[GGA-PBEsol] ordered In0.5Ga0.5AlO3 in R3 (remark: doubtful): mh* (harmonic average over directions) = 1.596 m₀
[PBEsol+U] RuTiBa2O6 in Amm2 (remark: doubtful): D(E) averaged from about 0.2 eV below to about 0.2 eV above EF = 0.394 states/eV per atom, DOS spin polarization near EF = 7.71 %, largest local magnetic moment (spin contribution) = 0.176 μB
[GGA-PBE] MoZrN2 in R-3m: volume = 11 Å³/atom
[GGA-PBEsol] zinc-blende CdS in F-43m, -3% uniaxial strain along [001] (remark: without LO-TO splitting): highest phonon wavenumber at q = 0 (without LO–TO splitting) = 239 cm⁻¹; vs measured: CdS (F-43m): highest zone-centre phonon = 246 cm⁻¹ (film, 4.1 nm, 100 K, in situ resonant Raman)
[PBE+U] Ti7FeNa3O17 in Cm: total magnetic moment per atom = 0.2 μB per atom
[rev-vdW-DF2] WAs in I41md (remark: without LO-TO splitting): highest phonon wavenumber at q = 0 (without LO–TO splitting) = 274 cm⁻¹
[HSE] MnSnCl6 in R3, +3% biaxial strain in the (0001) plane: theoretical energy gap = 3.2 eV
[GGA-PBEsol] TiSiC2 in P3m1, +1.5% biaxial strain in the (0001) plane: lattice parameter along the a axis = 3.289 Å, cell length c = 4.944 Å, density = 3.583 g/cm^3, mean nearest-neighbour distance = 1.919 Å, shortest Si–X distance (X in the first shell) = 1.879 Å, largest Si–ligand distance in the first coordination shell = 1.951 Å
[GGA-PBE] sphalerite ZnSe (remark: without LO-TO splitting): highest phonon wavenumber at q = 0 (without LO–TO splitting) = 197 cm⁻¹; vs measured: highest zone-centre phonon = 205 cm⁻¹ (zinc blende, powder, 300 K, Raman scattering)
[PBEsol+D3] ordered Cd0.5Zn0.5S in P3m1: volume = 22 Å³/atom
[PBE+D3(BJ)] ordered Hf0.5Zr0.5S2 in P2/m (remark: doubtful): ε∞ (isotropic average) = 9.626, static refractive index n(0) averaged over directions = 3.103
[PET-OMat-S (machine-learned potential)] ordered CuMnAs0.5Sb0.5 in P4mm (remark: not the ground state): formation energy per atom = 0.0 eV atom⁻¹
[PET-OMat-S (machine-learned potential)] alpha-quartz GeO2 in P3221: Hill-averaged shear modulus GH = 27.57 GPa, VRH Young's modulus = 66.46 GPa, C11 = 60.93 GPa, C12 = 18.31 GPa, C13 = 23.19 GPa, C33 = 96.18 GPa; vs measured: C11 = 68.1 GPa (single crystal, Brillouin scattering), C12 = 22 GPa (single crystal, Brillouin scattering), C13 = 32 GPa (single crystal, Brillouin scattering), C33 = 118.8 GPa (single crystal, Brillouin scattering); GeO2 (amorphous, vitreous): Young's modulus = 45 GPa (77 K); GeO2 (rutile, P42/mnm): shear modulus = 150.9 GPa (293 K, Hill average of single-crystal elastic constants, ultrasonic pulse)
[rev-vdW-DF2] WSeTe in P-6m2, +3% biaxial strain in the (0001) plane, other dimensions held: strain energy = 22.60 meV/atom, mean in-plane normal stress in the tension-positive convention = 4.989 GPa
[PBE+D3(BJ)] Sb4SSe2Te3 in Cm, +2% biaxial strain in the (001) plane, other dimensions held: theoretical minimum direct energy gap = 0.163 eV
[GGA-PBE] Y6ScInN8 in P2/m: effective mass of electrons = 0.23 m₀
[rigid-ion Morse (force field)] ordered Ge0.25Si0.75O2 in P-4, +2% uniaxial strain along [100] (remark: doubtful): strain energy = 2.826 meV/atom, uniaxial stress (+ tensile, − compressive) = 2.524 GPa
[PET-MAD-S 1.6 (machine-learned potential)] Sb2Se2Te, sheet, +2.25% uniaxial strain in its plane, at right angles to a shortest lattice vector: strain energy = 2.521 meV/atom, uniaxial membrane stress (negative in compression) = 1.176 N/m
[LAK] AlNb2AsS4 in P-3m1: theoretical energy gap = 0.0 eV
[DFT-LDA] Zr2CS MAX phase in P6_3/mmc, at 7.5 GPa: theoretical energy gap = 0.0 eV; vs measured: Zr2CS (211 MAX phase, hexagonal, P63/mmc) at ambient pressure: band gap = 0 eV (metallic, no gap)
[GGA-PBEsol] AlCuPt2 in P4/mmm, +2.4% uniaxial strain along [001]: frequency of the lowest Γ-point optical mode (negative values denote imaginary frequencies) = 91.80 cm⁻¹
[r²SCAN] FeCl3, 2D sheet: IP = 8.0 eV
[r²SCAN] Al2GaAs2P in P3m1: density = 3.825 g/cm^3, mean nearest-neighbour distance = 2.413 Å, lattice parameter along the a axis = 3.965 Å, cell length c = 9.708 Å, average P-site bond length (4 nearest neighbors) = 2.400 Å
[HSE06@PBE] alpha-Si3N4: theoretical minimum direct energy gap = 6.236 eV; vs measured: optical gap = 5.6 eV (powder, diffuse reflectance edge)
[DFT-LDA] Mn5O8 in C2/m: largest local magnetic moment (spin contribution) = 3.788 μB; vs measured: ordered moment = 3.8 μB (for Mn, give or take 0.2, the largest of three sites, at 9 K, by neutron diffraction, on a powder)
[GGA-PBE] CdI2, 2D sheet: theoretical minimum direct energy gap = 2.648 eV
[GGA-PBE] Sb2SeTe2, 2D sheet, +0.5% biaxial strain in its plane: strain energy = 0.365 meV/atom, mean in-plane 2D stress (positive = tensile) = 0.402 N/m
[r2SCAN0] ordered Hg0.5Zn0.5S0.5Se0.5 in R3m, +3% biaxial strain in the (0001) plane: theoretical minimum direct energy gap = 1.566 eV
[SevenNet-0+D3(BJ) (machine-learned potential)] gamma-GaSe, -1.6% biaxial strain in the (0001) plane: strain energy = 3.923 meV/atom, mean in-plane normal stress in the tension-positive convention = -1.627 GPa
[GGA-PBE] Ga2NAs in P3m1, -1% uniaxial strain along [11-20]: lattice parameter along the a axis = 3.631 Å, cell length c = 6.107 Å, density = 5.476 g/cm^3, mean nearest-neighbour distance = 2.113 Å, shortest As–X distance (X in the first shell) = 2.367 Å, largest As–ligand distance in the first coordination shell = 2.499 Å
[PET-OMat-S (machine-learned potential)] SnNi4Nb in F-43m: formation energy per atom = -0.2 eV atom⁻¹
[GGA-PBEsol] 33R-SiC in R3m: lattice parameter along the a axis = 3.080 Å, cell length c = 83.14 Å, density = 3.216 g/cm^3, mean nearest-neighbour distance = 1.886 Å, shortest Si–X distance (X any atom) = 1.885 Å; vs measured: a = 3.073, c = 82.94 Å (33R); SiC (α (hexagonal), P63mc): density = 3.21 g/cm³